The (1 1 0) surface plane of intermetallic Fe2CoAl (P4/mmm) (t_film = 5.7 Å) was studied in DFT-PBEsol, where its magnetic moment per atom equals 1.5 μB per atom.

SnSiO4 (C2) was studied in MACE-MPA-0 (machine-learned potential), where its E_form equals -2.2 eV per atom.

The (11-20) surface plane of CdHgTe2 (cadmium mercury telluride) (P3m1) (t_film = 9.2 Å) was studied in DFT-HSE06, where its electron affinity (EA) equals 3.9 eV.

Ti2Pt3Se10 (titanium platinum selenide) (P-3m1) was studied in PBE+D3(BJ), where its D(E) averaged from about 0.4 eV below to about 0.4 eV above EF equals 0.304 states/eV per atom.

Within rigid-ion Morse (force field), tausonite (strontium titanate) is found to have a bulk modulus of 169 GPa. As measured, it has a bulk modulus of 177 GPa (cubic perovskite, resonant ultrasound spectroscopy).

Within MACE-MPA-0 (machine-learned potential), Pb2ZrTiO6 (PZT 50/50) (I4/m) is found to have an average volume per atom of 14 Å³ per atom.

A sheet of BiSbSeTe2 (R3m) (2 layers) was studied in optB88-vdW (remark: doubtful), where its ionization potential (IP) equals 3.9 eV.

intermetallic AgCuIn4 (I422) was studied in DFT-PBEsol, where its lattice parameter a equals 6.741 Å and its lattice parameter c equals 5.407 Å.

A Zn-for-Ga substitution in a sheet of InGaTe2 (indium gallium telluride) (on 1 of 9 sublattice sites) was studied in HSE06@PBE, where its largest atomic spin magnetic moment equals 0.062 μ_B.

The (0 1 0) surface plane of CSi2 (C2/m) (t_film = 4.8 Å) was studied in non-SCC DFTB (tight binding), where its surface energy γ equals 1.7 J/m².

The (10-10) surface of CsTaTe3 (P63/mmc) (20.7 Å film) was studied in DFT-PBEsol, where its computed Eg equals 0.0 eV.

L12 VIr3 was studied in DFT-PBEsol, where its D(E) averaged from about 0.2 eV below to about 0.2 eV above EF equals 0.561 states/eV per atom and its mean Fermi speed equals 4.640 10⁵ m/s.

The (1 0 1) surface plane of Ir2ZnB2 (iridium zinc boride) (I4/mmm) (t_film = 11.5 Å) was studied in LAK (remark: doubtful: it includes the strain energy of another functional's geometry), where its surface energy γ equals 1.9 J/m².

A Zn-for-Si substitution (site 4 of 4) in IrPt3Si4 (iridium platinum silicide) (Pm) (on 1 of 16 sublattice sites) was studied in DFT-r2SCAN (remark: doubtful: it includes the strain energy of another functional's geometry), where its substitution energy E_sub equals 0.2 eV.

The (010) surface of In2GaSb2As (Cm) (9.0 Å film) was studied in r²SCAN+D4, where its computed direct gap Eg,dir equals 1.092 eV.

Within PBE+D3(BJ), Al3InP4 (aluminum indium phosphide) (P-43m) (remark: doubtful: it includes the strain energy of another functional's geometry) is found to have a formation energy referenced to the F-43m phases of AlP and InP of 10.96 meV atom⁻¹.